Calculated properties

| Compound | Symmetry | System | Functional | Calculated VBM–CBM gap [eV] | observed |
|---|---|---|---|---|---|
| α-PbO | P4/nmm | uniaxially strained by +2% along [110] | PBE0-1/3 | 3.10 | unstrained PbO (α-PbO litharge, tetragonal, P4/nmm): band gap 1.92 eV |
| Pt2Se3 | Cmcm | - | rev-vdW-DF2 | 0.00 | - |
| CO2 | Pbcn | at 1 GPa | SCAN0 | 9.46 | - |
| Ga₃Al₃N₄As₂ | P3m1 | at the lattice parameters of Ga₃Al₃N₄P₂ | PBEsol | 0.00 | - |
| La₃Ni₂Ge₂ | Immm | - | r2SCAN+rVV10 | 0.00 | - |
| CdSc₂SnO₆ | R3 | - | GLLB-SC | 4.94 | - |
| Ruddlesden–Popper Sr₃Ti₂O₇ | I4/mmm | under biaxial strain of -1.5% in the (110) plane | vdW-DF-cx | 1.90 | unstrained Sr3Ti2O7 (I4/mmm): band gap 3.44 eV (powder, 295 K, diffuse reflectance) |
| Lu₂C | R3̄m | - | HSE06 | 0.00 | - |
| PdNb₂Te₆ | C2/m | uniaxially strained by -1.5% along [010] | HSE06 | 0.00 | - |
| UIr | P21/c | +4.5% uniaxial strain along [010], other dimensions held | HSE06 | 0.00 | unstrained UIr (P21/c): band gap 0 eV (a metal, no gap) |
| GeMoSe₃Te | Pm | - | PBEsol+DMFT | 0.00 | - |
| Ta₃W | Immm | shear strain of +1.8% between the [100] and [010] directions | MGGAC | 0.00 | - |
| Cu₂MgSnSTe₃ | Cm | at the lattice parameters of Cu₂CdSnSTe₃ | HSE06 | 0.91 | - |
| Al₂Te₃ | Imm2 | at the lattice parameters of Ga₂Te₃ | HSE06 | 1.74 | unstrained Al2Te3 (phase not stated): band gap 2.5 eV |
| Fe2Au6Ag | C2/m | - | PBEsol+DMFT | 0.00 | - |
| CuAu-type NiPt | - | - | HSE06 | 0.00 | Pt0.5Ni0.5 (alloy, disordered fcc, Fm-3m): band gap 0 eV (a metal, no gap) |